Task: estimate the MS2 result for Al$_{3}$GaO$_{4}$ in C2, No. 5 (-2% (001) biaxial strain).
Answer: harmonic average of the effective mass of holes over crystal directions 1.024 m₀

Q: What does MACE-MPA-0 (machine-learned potential) give for Rh5Pt4 in I4/mmm?
A: The E$_{f}$ is -0.02 eV atom⁻¹.

Q: What does HSE06+D3 give for monoclinic benzene (C$_{6}$H$_{6}$) (remark: doubtful: two programs disagree under rVV10)?
A: The V/N is 9.6 Å³/atom.
As measured, it has a volume of 8.51 Å³/atom (296 K, diffraction).

Q: What does LDA give for BiAsSe$_{3}$ in R3m, No. 160?
A: The calculated E$_{g}$ is 0.20 eV.

Task: estimate the PBEsol result for HfZr2PtAu2Al3 in Amm2 (-4.5% biaxial strain in the (001) plane, other dimensions held).
Answer: electronic density of states near the Fermi level (within about 0.2 eV) 0.350 states/eV per atom, E(ε) − E(0) 93.76 meV per atom and mean in-plane stress σ$_{∥}$ (positive = tensile) -20.51 GPa

Q: What does PBEsol give for BeCdHgS$_{3}$ in P3m1, No. 156 (remark: doubtful)?
A: The static dielectric constant κ is 13.4.

Q: What does vdW-DF2 give for Mn3FePd4 in P2/m (+1% biaxial strain in the (001) plane, other dimensions held)?
A: The electronic density of states near the Fermi level (within about 0.2 eV) is 0.680 states/eV per atom, the DOS spin polarization near E$_{F}$ is -55.84 % and the maximum spin magnetic moment on a single atom is 3.760 Bohr magnetons.

Task: estimate the PBEsol result for Ta$_{4}$CuAgGa$_{2}$ in Pm, No. 6.
Answer: calculated E$_{g}$ 0.00 eV